Simulation summary

Calculations on β1-Cu3Al with GGA-PBEsol yield a volume of 12.0 Å³ per atom.
With PET-OMAD-S (machine-learned potential), we obtain for Pb5CdS6 (C2/m) a volume of 24.7 Å³ per atom.
With PET-OMAD-S (machine-learned potential), we obtain for Cd2Zn4S5Se (R3m, No. 160) a volume of 21.5 Å³ per atom.
Calculations on Li2Mg2SbAs (P4mm, No. 99) with DFT-LDA yield a volume of 21.0 Å³ per atom.
Calculations on Zn3CdO2S2 (C2, No. 5) with r²SCAN yield a volume of 16.3 Å³ per atom.
With rVV10, we obtain for Mg4IrAgSn2 (P-6m2) a volume of 21.0 Å³ per atom.
Calculations on tetragonal lanthanum dicarbide with r²SCAN yield a volume of 17.1 Å³ per atom. In experiments on it, the volume is 16.95 Å³/atom (diffraction).
Calculations on Hf2NbCN (R3m) with PET-MAD-S 1.6 (machine-learned potential) yield a volume of 13.7 Å³ per atom.
Calculations on MnP-type PdSn with TM (remark: doubtful: the cell isn't fully relaxed) yield a volume of 18.9 Å³ per atom. In the lab, it shows a volume of 18.74 Å³/atom (diffraction).
Calculations on cubic magnesium metasilicate perovskite with MACE-MPA-0 (machine-learned potential) yield a volume of 8.8 Å³ per atom. Experimentally, MgSiO3 (Pbca) has a volume of 10.39 Å³/atom (diffraction).
With AM05, we obtain for KBC (P63/mmc, No. 194) a volume of 11.6 Å³ per atom.
With HSE, we obtain for Ge2Sn2S3Se (R3m) a volume of 23.9 Å³ per atom.
With SCAN, we obtain for Mg2ZnS3 (P63/mcm, No. 193) a volume of 18.5 Å³ per atom.
With Hartree-Fock+SOC, we obtain for BeCd3TeSe3 (R3m, No. 160) a volume of 29.1 Å³ per atom.
With GGA-PBEsol, we obtain for Ga2AlBAs4 (P-42m, No. 111) a volume of 20.2 Å³ per atom.
Calculations on rhombohedral bismuth ferrite (-3% biaxial strain in the (0001) plane) with GGA-PBEsol yield a volume of 11.7 Å³ per atom. In the lab, unstrained BiFeO3 (R3c) shows a volume of 12.36 Å³/atom (296 K, diffraction).
Calculations on hexagonal MnPtGa with r²SCAN yield a volume of 15.1 Å³ per atom. When it is measured, the volume is 15.08 Å³/atom (diffraction).
With PET-OMAD-S (machine-learned potential), we obtain for LiVF6 (C2/m, No. 12) a volume of 13.3 Å³ per atom.
With PET-OMAD-S (machine-learned potential), we obtain for AuZn5 (P-62m, No. 189) (at 5 GPa) a volume of 13.6 Å³ per atom.
With r²SCAN, we obtain for Mg2CuGaSe4 (I-42m) (+2.4% uniaxial strain along [110]) a volume of 24.2 Å³ per atom.
With r²SCAN, we obtain for β-beryllium oxide (+3% biaxial strain in the (110) plane) a volume of 7.4 Å³ per atom. Experimentally, unstrained BeO (P42/mnm) has a volume of 6.97 Å³/atom (diffraction).
With PET-OMat-S (machine-learned potential), we obtain for FeGa2Si (P63/mmc, No. 194) (-3.6% biaxial strain in the (0001) plane) a volume of 13.2 Å³ per atom.
Calculations on Li5PS (P4/mmm, No. 123) (+0.8% uniaxial strain along [001]) with r²SCAN yield a volume of 14.2 Å³ per atom.
Calculations on Ca2IrSi (Amm2, No. 38) with PET-OMAD-S (machine-learned potential) yield a volume of 23.2 Å³ per atom.